DFT results

Calculations on NdVO3 (space group Pm-3m) with v2-sregTM (remark: doubtful) yield a net spin moment of 0.99 Bohr magnetons per atom. Calculations on PtSSe (space group P3m1) (external pressure of 1.5 GPa) with rev-vdW-DF2 yield an average volume per atom of 18.7 Å3/atom. With GGA-PBEsol, we obtain for InNi4 (space group Immm) (ferromagnetic configuration) a near-Fermi-level density of states (DOS, window half-width ≈ 0.4 eV) of 1.298 states/eV per atom, a spin polarisation in the vicinity of the Fermi level of -33.19 % and a maximum site-projected spin moment of 0.454 μ_B. Calculations on SmCuGe (space group Cmcm) with PET-OMat-S (machine-learned potential) yield a bulk elastic modulus of 83 GPa. With HSE12s, we obtain for manganese tetraboride (space group Immm) (↑↑↓) a calculated E_gap of 0.00 eV. With evGW0@r2SCAN, we obtain for Ti2SnPtS8 (space group P3m1) (-2.4% biaxial strain in the (0001) plane) a calculated E_gap of 1.12 eV. Calculations on TiCoSi (space group Pnma) (-2.4% biaxial strain in (001), no Poisson relaxation) with r2SCAN meta-GGA yield a near-Fermi-level density of states (DOS, window half-width ≈ 0.4 eV) of 0.695 states/eV per atom and a half-trace of the in-plane stress tensor (compression negative) of -11.75 GPa. Calculations on ordered InP0.8As0.2 (space group R-3m) with r2SCAN+SOC (remark: doubtful: it includes the strain energy of another functional's geometry) yield a heat of formation of -0.11 eV per atom. Calculations on Mn2CuCd (space group F-43m) with r2SCAN meta-GGA yield a heat of formation of 0.05 eV per atom. Calculations on MgZr6Al (space group Amm2) with MS-PBEl (remark: doubtful: it includes the strain energy of another functional's geometry) yield an energy per atom referenced to the P4/mmm atomic arrangement of -1.272 meV per atom. With GGA-PBEsol, we obtain for In2PbC (space group P63/mmc) (using the In2SnC cell parameters) a near-Fermi-level density of states (DOS, window half-width ≈ 0.2 eV) of 0.267 states/eV per atom. Calculations on potassium hexafluoropalladate(IV) (space group Fm-3m) with DD-PBE0 yield a calculated E_gap of 7.83 eV. With GGA-PBEsol, we obtain for NbMnAs (space group P-62m) (remark: not the ground state; doubtful: the cell's symmetry or starting geometry may have kept it from a lower structure) a bulk elastic modulus of 210 GPa. Calculations on MnFeIr2Co2Pb2 (space group P-4m2) with BEEF-vdW (remark: doubtful: the average over energy may be far from the value at the Fermi level itself, and can even change the other way) yield a near-Fermi-level density of states (DOS, window half-width ≈ 0.2 eV) of 0.551 states/eV per atom and a spin polarisation in the vicinity of the Fermi level of -22.52 %. With GGA-PBEsol, we obtain for FeAu3C6N6 (space group P-31m) a heat of formation of 0.45 eV per atom. With DD-r2SCANH, we obtain for C15H10O2 (space group P-1) a calculated E_gap of 3.51 eV. With MACE-MPA-0 (machine-learned potential), we obtain for ordered Hg0.5Cd0.5Te (space group P-4m2) an elastic constant C44 of 18.81 GPa, a νH of 0.334, a longitudinal sound speed in the polycrystalline material of 2.868 km s⁻¹, a polycrystalline shear wave velocity of 1.433 km s⁻¹ and a Debye temperature (elastic) of 143.7 K. With WC, we obtain for WRu2Zn (space group P4/mmm) a near-Fermi-level density of states (DOS, window half-width ≈ 0.2 eV) of 0.528 states/eV per atom, a mean carrier speed at the Fermi energy of 3.831 10⁵ m/s, a Voigt–Reuss–Hill shear modulus of 93.33 GPa, a Young's modulus (Voigt–Reuss–Hill average) of 249.8 GPa, an elastic constant C11 of 333.9 GPa and an elastic constant C12 of 255.9 GPa. With HSE06 hybrid DFT, we obtain for K4HClBr2 (space group P2/m) a calculated E_gap of 4.98 eV. Calculations on CoVAl (space group I4mm) with MACE-MPA-0 (machine-learned potential) yield a heat of formation of -0.35 eV per atom. In the lab, unstrained La6UO12 (R-3) shows a volume of 16.62 Å³/atom (diffraction). Calculations on La6UO12 (space group R-3) ((0001) biaxial strain, ε = +1%) with r2SCAN meta-GGA yield an average volume per atom of 16.9 Å3/atom. Experimentally, C2H5NO2 (P31) at ambient pressure has an optical gap of 4.86 eV (UV-vis transmission). Calculations on gamma-glycine (C2H5NO2) (external pressure of 1 GPa) with DD-r2SCANH yield a calculated E_gap of 9.47 eV. Calculations on HfZr3Ti3Ga (space group P3m1) with SOGGA yield a near-Fermi-level density of states (DOS, window half-width ≈ 0.4 eV) of 1.050 states/eV per atom. With EAM (force field), we obtain for TiWPt2Al4 (space group Pmm2) ((001) biaxial strain, ε = -3%) (remark: doubtful: it relaxed to a cell whose proportions differ from the given one's by over 8%) a strain energy per atom of 11.80 meV per atom and a half-trace of the in-plane stress tensor (compression negative) of -3.886 GPa. Calculations on Zr5SSe5Te4 (space group P3m1) with HSE06+D3(BJ) (remark: doubtful: it includes the strain energy of another functional's geometry) yield a heat of formation of -1.35 eV per atom. With HSE06 hybrid DFT, we obtain for CaGe4O4 (space group I41/amd) a calculated E_gap of 1.17 eV. With GGA-PBEsol, we obtain for RhNi3Cu4 (space group I4/mmm) (external pressure of 15 GPa) an average volume per atom of 10.6 Å3/atom. Calculations on ScNiCr2O6 (space group R3) with r2SCAN meta-GGA (remark: not the ground state) yield a net spin moment of 0.70 Bohr magnetons per atom. With PBE+U, we obtain for Pb2CdV6O18 (space group R3m) a maximum site-projected spin moment of 0.000 μ_B. With GGA-PBEsol, we obtain for Ag2CdGeS4 (space group Pmn21) a strong-absorption onset (α = 10 μm⁻¹) of 2.247 eV, an optical reflectance for 589 nm light of 26.22 %, an optical constant n at 589 nm of 3.047, a 589 nm extinction coefficient of 0.378, an optical constant n at 193 nm of 2.186 and a 193 nm extinction coefficient of 1.746. With rSCAN, we obtain for Cu6InO8 (space group Fm-3m) (remark: doubtful: it includes the strain energy of another functional's geometry) a heat of formation of -0.92 eV per atom. With sX-LDA, we obtain for Au2CO3 (space group P21/m) a calculated E_gap of 1.44 eV.